1. LiPt4Ga2 (space group P42/mnm): r2SCAN ΔEf -0.57 eV per atom
2. K2Mn2V9O17 (space group P2_1/m): r2SCAN+U ΔEf -2.40 eV per atom
3. GdPdGe2 (space group Cmcm): r2SCAN ΔEf -0.75 eV per atom
4. sodium perrhenate (space group Cmcm): PBE ΔEf -1.88 eV per atom [measured: NaReO4 (I41/a): formation enthalpy -1057 kJ/mol (evaluated thermochemical data)]
5. CuCdBS3 (space group Cc): HSEsol ΔEf -0.53 eV per atom
6. PtGaAl (space group P4/nmm): r2SCAN ΔEf -0.81 eV per atom
7. AgTaB2O6 (space group Pmn21): r2SCAN ΔEf -2.39 eV per atom
8. KNa2Cu3Te3 (space group P6_3/mmc): r2SCAN+rVV10 ΔEf -0.61 eV per atom
9. LaPtP (space group P63/mmc): HSE06 ΔEf -1.59 eV per atom
10. WTeS (space group R3m): r2SCAN+D4 ΔEf -0.44 eV per atom
11. Li2ZnB2O5 (space group C222_1): r2SCAN ΔEf -2.34 eV per atom
12. MoO(OH)2 (space group Cc): r2SCAN+D4 ΔEf -1.42 eV per atom [measured: H2.00MoO3 (alloy): formation enthalpy -813.5 kJ/mol, or -1.405 eV/atom (298 K, calorimetry)]
13. FeCrO3(PO4) (space group P1): r2SCANh ΔEf -1.91 eV per atom
14. Sc2CSe (space group R-3m): r2SCAN+rVV10 ΔEf -1.41 eV per atom
15. RbKPbBr4 (space group Imma): r2SCAN ΔEf -1.57 eV per atom
16. HfVRhAl (space group F-43m): PBE ΔEf -0.56 eV per atom
17. antimony telluride (space group I-43d): r2SCAN+rVV10 ΔEf 0.04 eV per atom [measured: Sb2Te3 (rhombohedral, R-3m): formation enthalpy -56.5 kJ/mol (298 K)]
18. K2OsO2Br4 (space group I4/mmm): PBE ΔEf -1.13 eV per atom
19. Nb2Bi (space group I4/mmm): PBE ΔEf 0.19 eV per atom
20. Mn2GeS4 (space group Pnma): r2SCAN+rVV10 ΔEf -0.82 eV per atom
21. KFe2F6 (space group P-31c): r2SCAN+U ΔEf -2.71 eV per atom
22. MgTiNb2S6 (space group Cm): r2SCAN ΔEf -1.43 eV per atom
23. CsLaHfO4 (space group Pnma): HSEsol ΔEf -3.08 eV per atom
24. CsAuBi (space group Imma): r2SCAN+rVV10 ΔEf -0.43 eV per atom